First-principles data

| Crystal | Symmetry | Case | Functional | Remark | Calculated band gap [eV] | experimental value |
|---|---|---|---|---|---|---|
| calcium tin oxide (CaSnO3) | R-3, rhombohedral | - | HSE06 | - | 4.7 | band gap 4.4 eV (powder, optical absorption) |
| stibnite Sb2S3 | Pnma, orthorhombic | atomically thin sheet, 1-layer-thick film | HSE06@PBE | - | 2.0 | bulk Sb2S3 (orthorhombic stibnite, Pnma): band gap 1.7 eV (single crystal, optical absorption) |
| In5N2P3 | Imm2, orthorhombic | (100) surface, 3.9 Å thick film | PBEsol | - | 1.5 | - |
| defect chalcopyrite CdIn2Se4 | - | - | r2SCAN | - | 1.5 | band gap 1.3 eV (β, indirect, absorption edge) |
| PdNiSi2 | Pmn21 | (010) surface, 21.5 Å film | vdW-DF2 | - | 0.0 | - |
| NiGe | - | (001) film, about 9 Å thick, with Al for the outermost Ge | r2SCAN | - | 0.0 | - |
| α-quartz SiO2 | P3221 | - | HSE06@PBE | - | 7.7 | band gap 9.0 eV (quartz, approximate) |
| corundum-type Ga2O3 | - | - | HSE06@PBE | - | 4.4 | band gap 5.1 eV (α, corundum) |
| AlB2-type YB2 | P6/mmm, hexagonal | (11-20) surface, 11.5 Å thick film | LDA+SOC | - | 0.0 | bulk YB2 (P6/mmm): band gap 0 eV (metallic, no gap) |
| H4FeMnO4 | P2/m, monoclinic | - | PW91 | not the ground state | 0.2 | - |
| ordered Hf0.5Zr0.5Se2 | C2/m, monoclinic | atomically thin sheet, 2 monolayers | HSE06@PBE | - | 1.1 | - |
| Ni3Te4 | C2/m | - | LAK | - | 0.0 | - |
| potassium niobium sulfide (KNbS3) | R3m, rhombohedral | - | HSE06@PBE | - | 1.1 | - |
| Ga2AlAs2Sb | Cm, monoclinic | (010) surface, 6.3 Å thick film | HSE06@PBE | - | 0.8 | - |
| Mg-Zn compound Mg2Zn | P-62m, hexagonal | (10-10) surface, 18.5 Å thick film | PBE | - | 0.0 | - |
| PbBr2 | P63mc | sheet, 2 layers | HSE06@PBE | - | 3.5 | bulk PbBr2 (Pnma): optical gap 3.97 eV (8 K, polarized reflectance) |
| Ba3Al2Si2 | Immm | (010) surface, 7.5 Å film | PBEsol | - | 0.0 | - |
| 3R-MoSe2 | - | atomically thin sheet, 1-layer-thick film | PBE+D3(BJ) | - | 1.5 | MoSe2 (3-layer polytype, R3m): optical gap 1.4 eV (nanostructure, 2 layers, 4 K, photoluminescence) |
| yttrium scandium nitride (YScN2) | Pmmn, orthorhombic | - | B3PW91 | - | 1.3 | - |
| cubic CaF2 | - | - | PBE | - | 7.0 | band gap 12.0 eV |
| cadmium bromide (CdBr2) | P-4m2, tetragonal | - | r2SCAN | - | 2.9 | CdBr2 (R-3m): band gap 4.47 eV |
| calcium ruthenium oxide (CaRuO3) | Pnma, orthorhombic | - | r2SCAN | - | 0.0 | band gap 0 eV (a metal, no gap) |
| In2Ga2As3N | Pm, monoclinic | - | PBEsol | - | 0.0 | - |
| potassium manganese iron arsenide (KMnFeAs2) | Cmme, orthorhombic | - | PBEsol | - | 0.0 | - |
| wurtzite AlN | - | (10-10) surface, 8.1 Å thick film | PBEsol+D3(BJ) | - | 2.6 | bulk AlN (2H, P63mc): band gap 6.2 eV (direct) |
| tin beryllium sulfide (SnBeS2) | Cm, monoclinic | atomically thin sheet, 2 monolayers | r²SCAN+D3(BJ) | - | 1.8 | - |
| GaTeCl | Pnnm, orthorhombic | atomically thin sheet, 3 monolayers | PBE0@PBE | - | 3.6 | - |
| MgSiN2 | R3m, rhombohedral | (11-20) surface, 6.2 Å thick film | PBEsol | - | 1.7 | bulk MgSiN2 (Pna21): band gap 5.6 eV (X-ray emission and absorption) |
| Mo3Fe2CoB3 | Amm2 | - | PBEsol | - | 0.0 | - |
| molybdenum chromium germanide (MoCr2Ge6) | C222, orthorhombic | - | PBEsol0 | doubtful: the step to a band edge, which was taken from another method's bands, may not hold here | 1.4 | - |
| B1 LiF | - | (110) surface, 4.3 Å thick film | HSE06@PBE | - | 7.6 | bulk LiF (NaCl structure, Fm-3m): band gap 13.6 eV |
| corundum-type In2O3 | R-3c, rhombohedral | (10-11) surface, 9.2 Å thick film | HSE06@PBE | - | 2.2 | bulk In2O3 (rhombohedral (corundum-type), from the matched diffraction card and hexagonal indexing, R-3c): optical gap 3.08 eV (powder, UV-visible absorption) |